DFT results

Formula, Symmetry, Case, lab value, Method, Computed band-gap energy [eV]
ZnFeGa₄O₈, F4̄3m, at 9 GPa, -, DFT (LDA), 0.00
anatase hafnium oxide, -, -, HfO2 (phase not stated): band gap 5.8 eV (approximate), revPBE, 4.38
MoSeTe, P6̄m2, "+2.25% uniaxial strain along [1-100], other dimensions held", -, optB88-vdW, 0.28
ordered Ge₀.₃₁₂₅Si₀.₆₈₇₅, Pm, -1% biaxial strain in the (001) plane, -, GLLB-SC, 0.71
PdCdGa4Bi4, C222, at 4.5 GPa, -, DFT-PBEsol, 0.00
BiSbSeTe2, -, sheet, -, DFT-PBEsol, 0.63
SnGeSi4, P-1, -1.5% uniaxial strain along [010], -, DFT-PBEsol, 0.27
MoCrS₄, P6̄m2, -, -, r2SCAN+rVV10, 0.22
α-vanadium pentoxide, Pmmn, "+1% biaxial strain in the (100) plane, other dimensions held", "unstrained V2O5 (orthorhombic layered (Pmmn)): optical gap 2.3 eV (single crystal, 300 K, transmission EELS)", PBE0, 4.14
KScTi2O6, P4/mmm, -, -, DFT (r2SCAN), 1.80
Mg₂TiSn₃O₁₀, Cm, +2.25% biaxial strain in the (001) plane, -, DFT-PBE, 2.56
HfZrTiN3, Imm2, +1.5% biaxial strain in the (001) plane, -, TPSS, 0.00
normal spinel zinc orthostannate, -, -, -, rVV10, 0.44
full-Heusler TaFe2Al, Fm-3m, -, -, optB86b-vdW, 0.30
BaSrHf₂O₆, Fm3̄m, -, -, WC, 3.55
Zn₆SnPbO₂, Fm3̄m, -, -, DFT-PBE, 0.00